Calculated properties

Crystal, Symmetry, Functional, r²SCAN bandgap including SOC [eV], expt.
PbAcO2Br, I4mm, r²SCAN+SOC, 2.81, -
magnesium antimonate, P4_2/mnm, r²SCAN+SOC, 2.12, "optical gap 4.3 eV (powder, optical)"
AuSb(PO4)2, C2/m, r²SCAN+SOC, 1.69, -
C6H4ClCu2N5, Cc, r²SCAN+SOC, 1.27, -
LaI2Br, Cmcm, r²SCAN+SOC, 2.44, -
CsZnBe3F9, P-6c2, r²SCAN+SOC, 7.16, -
RbInSnBr6, P312, r²SCAN+SOC, 2.21, -
PbAlAtO6, P312, r²SCAN+SOC, 0.58, -
Cs2Ca2P6O18·2H2O, P21/c, r²SCAN+SOC, 6.10, -
SrYAuSe2S, Cmcm, r²SCAN+SOC, 1.54, -
C10H6O6, C2/c, r²SCAN+SOC, 2.52, -
KNa2TlCl4, P2/m, r²SCAN+SOC, 3.70, -